Calculated properties

Compound & Space group & System & Theory & Remark & Theoretical band gap E$_{g}$ [eV] & lab value \\
\hline
ordered Ga$_{0.75}$Al$_{0.25}$As & P3m1, no. 156 & +1.5% strain applied along the [0001] axis & DFT-PBEsol & - & 0.48 & Ga0.75Al0.25As (alloy, F-43m): band gap = 1.81 eV (film, 300 K, direct, reflectivity) \\
orthorhombic lanthanum scandate & - & - & DFT-PBEsol & - & 3.93 & band gap = 6.0 eV (onset of optical conductivity) \\
chalcopyrite cadmium silicon arsenide & - & - & HSE06@PBE & - & 1.34 & band gap = 1.52 eV \\
InGaSe2 & P63mc & -0.5% biaxial strain in the (0001) plane & HSE06@PBE & - & 1.20 & - \\
Ga$_{3}$InS$_{2}$Se$_{2}$ & P3m1, no. 156 & biaxially strained by -0.75% in the (0001) plane & PBE0 & - & 2.68 & - \\
α-quartz silica & P3$_{2}$21, no. 154 & - & DFT-PBEsol & - & 5.64 & band gap = 9.0 eV (quartz, approximate) \\
NiPtSi$_{2}$ & P4mm, no. 99 & +3% strain applied along the [100] axis & DFT (LDA) & - & 0.00 & - \\
B$_{13}$N$_{2}$ & R-3m, no. 166 & P = 8 GPa & SCAN & - & 0.00 & - \\
ordered Sn$_{0.25}$Si$_{0.75}$O$_{2}$ & Immm, no. 71 & biaxially strained by +3% in the (010) plane & DFT-HSE06 & - & 4.77 & - \\
PbTe (lead telluride) & Fm-3m, no. 225 & fixed SnTe cell & DFT-PBEsol & - & 0.47 & unstrained PbTe (rock-salt, Fm-3m): band gap = 0.3 eV \\
CdAs2O6 & P-31m & on the lattice of MnAs2O6 & RPBE & - & 1.83 & - \\
fcc iridium & Fm-3m, no. 225 & - & rev-vdW-DF2 & - & 0.00 & band gap = 0 eV (fcc, a metal, no gap) \\
TiZrPTe2 & - & sheet, +1.2% uniaxial strain in its plane, at right angles to a shortest lattice vector & rSCAN & - & 0.00 & - \\
SnGeSe4 & - & sheet & SCAN & - & 0.43 & - \\
AlHPbSi & P3m1, no. 156 & - & DFT (LDA) & - & 0.00 & - \\
AlAsGaSb & P3m1, no. 156 & P = 0.5 GPa & HSE06@PBE & - & 0.90 & - \\
Cd$_{3}$Cs$_{2}$N$_{2}$S & P6/mmm, no. 191 & - & revPBE & doubtful: the gap is so narrow that the bands may be crossed or inverted & 0.06 & - \\
CoGe$_{2}$Ni & Pmn2$_{1}$, no. 31 & +2.25% shear deformation between [001] and [010] & DFT-PBEsol & - & 0.00 & - \\
wurtzite GaN & P63mc & - & PW91 & - & 1.95 & band gap = 3.39 eV (300 K) \\
As$_{8}$Hf$_{3}$Si$_{3}$ & C2, no. 5 & - & HSE03 & - & 0.00 & - \\
Al$_{2}$InN$_{4}$Sc & I-4, no. 82 & biaxially strained by -3% in the (001) plane & GW (G0W0 from PBE) & - & 3.61 & - \\
fluorite-type SnO2 & Fm-3m & - & DFT-PBEsol & - & 0.20 & SnO2 (phase not stated): band gap = 3.5 eV (before swift heavy ion irradiation) \\
Ge$_{2}$HfN$_{4}$ & Pm, no. 6 & biaxially strained by +3% in the (010) plane & HSE06@PBE & - & 2.44 & - \\
GeO$_{8}$Si$_{2}$Sn & Pm, no. 6 & - & DFT-r2SCAN & - & 3.03 & - \\
Au$_{3}$Pd$_{5}$Sn$_{8}$ & Pm, no. 6 & fixed Au$_{3}$Cu$_{5}$Sn$_{8}$ cell & DFT-PBE & - & 0.00 & - \\
Pt$_{2}$RuSi$_{4}$Ti & Pm, no. 6 & P = 12 GPa & DFT-PBE & - & 0.00 & - \\
AsIn$_{3}$P$_{2}$ & P3m1, no. 156 & - & PBE0+D3(BJ) & - & 1.35 & - \\
cubic thallium bromide & Pm-3m, no. 221 & - & TPSS & - & 1.94 & band gap = 2.68 eV (CsCl type) \\
BaLaBiCl8 & C2 & +2% uniaxial strain along [010] & vdW-DF-C09 & - & 2.95 & - \\
HfO$_{2}$ (hafnium oxide) & P4$_{2}$/nmc, no. 137 & ε = +3% along [100], all other strain components zero & HSE06@PBE & - & 6.30 & unstrained HfO2 (phase not stated): band gap = 5.9 eV \\
ClILiNa & R3m, no. 160 & P = 2 GPa & DFT (LDA) & - & 3.16 & - \\
KYF$_{4}$ (potassium yttrium tetrafluoride) & R-3m, no. 166 & -1.2% strain applied along the [11-20] axis & DFT-PBEsol & - & 7.22 & - \\